Computed values

We ran DFT (PBE) on the (10-10) surface of MnCoS2 (space group P-3m1) (8.5 Å thick layer) and found that its density of states within about 0.2 eV of the Fermi energy is 0.630 states/eV per atom, its spin polarisation near the Fermi level is 22.14 % and its largest local magnetic moment (spin contribution) is 2.711 Bohr magnetons. We ran DFT (PBE) on the (100) surface of LaNi2B2C (space group I4/mmm) (3.8 Å thick layer) and found that its density of states within about 0.2 eV of the Fermi energy is 0.584 states/eV per atom. We ran DFT (PBEsol) on Mn3Pd2Au (space group Cmmm) and found that its density of states within about 0.2 eV of the Fermi energy is 0.613 states/eV per atom, its spin polarisation near the Fermi level is -51.86 % and its largest local magnetic moment (spin contribution) is 3.790 Bohr magnetons. When Li5Sn2 (space group R-3m) is calculated with SCAN, the density of states within about 0.2 eV of the Fermi energy is 0.167 states/eV per atom. When the (110) surface of full-Heusler Co2ZrGa (space group Fm-3m) (4.2 Å film) is calculated with DFT (PBEsol), the density of states within about 0.2 eV of the Fermi energy is 0.668 states/eV per atom and the largest local magnetic moment (spin contribution) is 0.000 Bohr magnetons. We ran DFT (PBEsol) on the (111) surface of L12 Ni3Fe (space group Pm-3m) (8.1 Å film) and found that its density of states within about 0.2 eV of the Fermi energy is 0.818 states/eV per atom, its spin polarisation near the Fermi level is -67.68 % and its largest local magnetic moment (spin contribution) is 2.912 Bohr magnetons. We ran DFT (PBE) on Ta2TiC3 (space group P-3m1) and found that its density of states within about 0.2 eV of the Fermi energy is 0.316 states/eV per atom. When a sheet of GeBi2SeTe3 (space group R3m) (1 layer) is calculated with rev-vdW-DF2 (remark: doubtful: the k-mesh, or the interpolation on it, may be too coarse), the density of states within about 0.2 eV of the Fermi energy is 0.195 states/eV per atom. We ran DFT (PBE) on CuGaSSe (space group P3m1) and found that its density of states within about 0.2 eV of the Fermi energy is 0.240 states/eV per atom and its mean Fermi speed is 2.399 10⁵ m/s. When the (100) surface of FeCoPd (space group I4mm) (5.6 Å thick layer) is calculated with AM05, the density of states within about 0.2 eV of the Fermi energy is 0.856 states/eV per atom, the spin polarisation near the Fermi level is -58.03 % and the largest local magnetic moment (spin contribution) is 3.112 Bohr magnetons. We ran DFT (PBEsol) on CoPd (space group Pmmn) and found that its density of states within about 0.2 eV of the Fermi energy is 1.109 states/eV per atom, its mean Fermi speed is 2.915 10⁵ m/s, its spin polarisation near the Fermi level is -76.07 % and its largest local magnetic moment (spin contribution) is 1.839 Bohr magnetons. When Co0.5Pd0.5 (alloy, Fm-3m) is measured, the ordered moment is 1.97 μB (for Co, magnetic diffuse neutron scattering). We ran DFT-LDA on the (100) surface of Ti3MoN2 (space group Imm2) (6.2 Å film) and found that its density of states within about 0.2 eV of the Fermi energy is 0.808 states/eV per atom.